Simulation summary

| formula | symmetry | case | theory | remark | result | measured |
|---|---|---|---|---|---|---|
| orthorhombic C1 N1 | No. 58 | -4.5% biaxial strain in the (010) plane | HISS | - | lowest Γ-point phonon frequency excluding acoustic modes (imaginary reported as negative) 390.7 cm-1 | - |
| zircon-type LuVO4 | - | - | SevenNet-0+D3(BJ) (machine-learned potential) | - | mean atomic volume 12.8 A^3/atom | volume = 12.80 Å³/atom (298 K, diffraction) |
| cubic Al2 Ni1 Pt1 | No. 225 | - | HSE06 | - | mean density of states in a window of roughly ±0.2 eV centred on EF 0.287 states/eV per atom; mean Fermi speed 10.63 10⁵ m/s | - |
| orthorhombic Al5 As3 N2 | No. 44 | - | HSE06 | - | calculated E_gap 0.00 eV | - |
| triclinic Co4 Mg1 Se3 Te2 | No. 1 | - | PET-OMat-S (machine-learned potential) | without LO-TO splitting | maximum zone-center phonon frequency (no LO-TO splitting) 302 cm-1 | - |
| Hf3N2 | R-3m | on the lattice of Ti3N2 | r2SCAN | - | mean density of states in a window of roughly ±0.2 eV centred on EF 0.297 states/eV per atom; orientationally averaged unscreened plasma frequency 3.604 eV; free-carrier plasma energy in the ab plane 3.195 eV; intraband plasma frequency ωp (E ∥ c) 4.306 eV; ρ0λ averaged over transport directions 18.07 10⁻¹⁶ Ω m²; basal-plane resistivity scaling figure of merit (ρ0λ) 19.70 10⁻¹⁶ Ω m² | - |
| monoclinic ordered Ga0.75Al0.25Sb | No. 6 | - | PBEsol | without LO-TO splitting | maximum zone-center phonon frequency (no LO-TO splitting) 313 cm-1 | - |
| tetragonal Ba4 I1 Sb1 Te2 | No. 139 | - | r2SCAN | without LO-TO splitting | maximum zone-center phonon frequency (no LO-TO splitting) 122 cm-1 | - |
| rhombohedral Mo4 Nb3 | No. 160 | - | HSE06 | doubtful: it includes the strain energy of another functional's geometry | E_f -0.11 eV per atom | - |
| tetragonal Co1 Pb2 | No. 140 | on the lattice of CoSn2 | HSE06 | without LO-TO splitting | maximum zone-center phonon frequency (no LO-TO splitting) 231 cm-1 | - |
| orthorhombic Cu2 Ni1 Se4 Si1 | No. 42 | - | r2SCAN | - | mean density of states in a window of roughly ±0.4 eV centred on EF 0.454 states/eV per atom; maximum atom-resolved spin moment 0.949 μ_B | - |
| orthorhombic Ba1 O3 Sr2 | No. 71 | - | HLE17 | doubtful | harmonic mean of the directional hole effective masses 1.159 m₀ | - |